Task: estimate the DFT (PBE) result for ordered TiSi0.5Ge0.5N2O (space group P1, No. 1) (+1% biaxial strain in the (001) plane).
Answer: harmonic mean of the directional hole effective masses 1.757 m_e

Task: estimate the DFT (PBE) result for rhombohedral Sb (space group R-3m) (+2% biaxial strain in the (0001) plane).
Answer: cell volume per atom 33.0 Å³ per atom
In the lab, unstrained Sb (R-3m) shows a volume of 30.21 Å³/atom (299 K, diffraction).